Simulation summary

1. ZnAlPS (R3m): r2SCAN mean atomic volume 20 Å³ per atom
2. Hf2TcSi2 (P4/mbm): r2SCAN mean atomic volume 16 Å³ per atom
3. Zr15VO32 (P1): r2SCAN mean atomic volume 12 Å³ per atom
4. ordered InTe0.5Se0.5 (P-3m1): r2SCAN+rVV10 mean atomic volume 33 Å³ per atom
5. Ag8Sn3VTe4S8 (Fmm2): r2SCAN+rVV10 mean atomic volume 26 Å³ per atom
6. La16GeSi23O72 (Cm): r2SCAN mean atomic volume 15 Å³ per atom
7. Ca5Ga2N4 (Cmce): r2SCAN mean atomic volume 17 Å³ per atom
8. Sc2Mo (P21/m), ISPIN = 1: r2SCAN mean atomic volume 21 Å³ per atom
9. Pd5Ga3 (Pbam): r2SCAN mean atomic volume 15 Å³ per atom; vs observed: volume = 14.35 Å³/atom (diffraction)
10. Ho4Pd4Ga16H (Cm), ISPIN = 1: r2SCAN mean atomic volume 17 Å³ per atom
11. La16Si23CO72 (Cm): r2SCAN mean atomic volume 14 Å³ per atom
12. Er2Zr3Sn4 (P21/c): r2SCAN mean atomic volume 24 Å³ per atom
13. LaCu7O12 (Im-3): r2SCAN+U mean atomic volume 10 Å³ per atom
14. La6WO12 (R-3): r2SCAN+rVV10 mean atomic volume 16 Å³ per atom
15. Y3U2Ru4 (C2/m): r2SCAN mean atomic volume 20 Å³ per atom
16. IrSbS (Pca21): r2SCAN+rVV10 mean atomic volume 18 Å³ per atom; vs observed: volume = 18.23 Å³/atom (diffraction)
17. Ni2SbTe (P-6m2): r2SCAN+rVV10 mean atomic volume 17 Å³ per atom
18. ordered In0.2Al0.8Sb (Imm2): r2SCAN+rVV10 mean atomic volume 30 Å³ per atom
19. Y15MoO18(O2)7 (Cm): r2SCAN mean atomic volume 13 Å³ per atom
20. Tb2Ir2Sn (C2/c): r2SCAN mean atomic volume 22 Å³ per atom
21. Zr3BeP2 (Pnma): r2SCAN+rVV10 mean atomic volume 16 Å³ per atom
22. Li8CuTa7O24 (P1): r2SCAN mean atomic volume 10 Å³ per atom
23. Nb16FeRu8B16 (P1), no spin: r2SCAN mean atomic volume 12 Å³ per atom
24. MgSb2(PO4)2(OH)2 (P1): r2SCAN mean atomic volume 13 Å³ per atom